{"compound": "Dy5AsS5", "space_group": "C2/m", "method": "r2SCAN", "remark": "4f moments left out", "total magnetic moment per atom [Bohr magnetons per atom]": 0.00}
{"compound": "Ga3Ca7N2", "space_group": "Cmmm", "method": "r²SCAN+rVV10", "shear modulus [GPa]": 37, "modulus of elasticity [GPa]": 88}
{"compound": "Cu5O10As2", "space_group": "P-1", "system": "(110) slab", "method": "r²SCAN+U+rVV10", "surface energy [J m-2]": 0.78}
{"compound": "CdZn8Fe3P8O32", "space_group": "P-1", "method": "r²SCAN+U", "atomic volume [Å^3/atom]": 12.3}
{"compound": "Ta3Bi7O18", "space_group": "P1", "method": "an optimally tuned hybrid with spin-orbit coupling", "computed electronic band gap [eV]": 3.49}
{"compound": "LaNi2SnSb", "space_group": "P4/nmm", "system": "(100) surface, no spin", "method": "r2SCAN", "surface energy [J m-2]": 1.06}
{"compound": "UErN2", "space_group": "P4/mmm", "method": "r2SCAN", "atomic volume [Å^3/atom]": 14.3}
{"compound": "GeI4", "space_group": "P21/c", "method": "r²SCAN+rVV10", "atomic volume [Å^3/atom]": 42.4, "experiment": "GeI4 (Pa-3): volume = 42.02 Å³/atom (diffraction)"}